Simulation summary

r²SCAN gives Al$_{2}$ScZr$_{5}$ (space group I4/mmm) a net moment of 0.00 μB per atom. r2SCAN+rVV10 predicts that LaY3P4 (space group C2/m) has a net moment of 0.00 μB per atom. r²SCAN predicts that FeGe$_{4}$Mn$_{3}$U$_{2}$ (space group P4/nmm) (remark: the magnetic order is undecided) has a net moment of 0.86 μB per atom. r²SCAN predicts that antiperovskite Fe$_{3}$NRh (space group Pm-3m) has a net moment of 1.92 μB per atom. Experiment gives Fe3NRh (Pm-3m) a saturation moment per atom of 1.66 μB (powder, saturation magnetisation). r²SCAN predicts that Sm2O2Se (space group P-3m1) (remark: 4f moments left out) has a net moment of 0.00 μB per atom. GGA-PBE gives Lu(OH)F2 (space group Pnma) a net moment of 0.00 μB per atom. r2SCAN+rVV10 gives SrRu2P2 (space group I4/mmm) a net moment of 0.00 μB per atom. r²SCAN predicts that Li$_{5}$Sn$_{2}$ (space group R-3m) has a net moment of 0.00 μB per atom. r2SCAN+D4 predicts that LiIO3 (space group P63) has a net moment of 0.00 μB per atom. r²SCAN predicts that CuI$_{2}$Rb (space group I-4m2) has a net moment of 0.00 μB per atom. r2SCAN+rVV10 gives KNaY2Se4 (space group R-3m) a net moment of 0.00 μB per atom. GGA-PBE gives Bi$_{4}$Ce$_{3}$Pd$_{3}$ (space group I-43d) a net moment of 0.00 μB per atom. r2SCAN+rVV10 gives AuCa$_{2}$Sb (space group Pnma) a net moment of 0.00 μB per atom. GGA-PBE predicts that SrLaON (space group P21/c) has a net moment of 0.00 μB per atom. r2SCAN+U gives Fe$_{2}$NiO$_{4}$ (space group C2) a net moment of 0.23 μB per atom. In the lab, Fe2NiO4 (inverse spinel, Fd-3m) shows a saturation moment per atom of 0.329 μB (extrapolated to 0 K). HSE gives Rb2NaAlBr6 (space group Fm-3m) a net moment of 0.00 μB per atom. r2SCAN+U gives CrF$_{8}$H$_{2}$Na$_{2}$ (space group C2/m) (remark: the magnetic order is undecided) a net moment of 0.15 μB per atom. r2SCAN+rVV10 predicts that B$_{2}$CaS$_{4}$ (space group I-4) has a net moment of 0.00 μB per atom. r²SCAN gives MnNV$_{3}$ (space group Pm-3m) a net moment of 0.08 μB per atom. GGA-PBE predicts that beta-GaSe (space group P63/mmc) has a net moment of 0.00 μB per atom. HSEsol gives Zn3Al2Te6 (space group P1) a net moment of 0.00 μB per atom. r²SCAN gives Al$_{3}$H$_{4}$Ti$_{13}$ (space group Im-3m) a net moment of 0.00 μB per atom. r²SCAN predicts that As$_{4}$C$_{7}$U$_{8}$ (space group P2/m) has a net moment of 0.00 μB per atom. r²SCAN predicts that BaLa2ThO6 (space group P21/m) has a net moment of 0.00 μB per atom. r²SCAN gives CsMn2SbS (space group I4mm) a net moment of 0.00 μB per atom. r2SCANh gives tetragonal double perovskite CdO$_{6}$Sr$_{2}$W a net moment of 0.00 μB per atom. r2SCAN+U predicts that Fr3NiCl5 (space group P21/m) has a net moment of 0.00 μB per atom. LDA predicts that KNi$_{3}$P$_{2}$ (space group P-3m1) has a net moment of 0.00 μB per atom. r²SCAN predicts that Cs$_{2}$F$_{6}$InLi (space group P6$_{3}$mc) has a net moment of 0.00 μB per atom. r2SCAN+rVV10 predicts that PbThI6 (space group P-31c) has a net moment of 0.00 μB per atom. r²SCAN predicts that Au$_{7}$CsRb$_{2}$ (space group Amm2) has a net moment of 0.00 μB per atom. r²SCAN gives CuRhRuZr$_{6}$ (space group I4cm) a net moment of 0.00 μB per atom.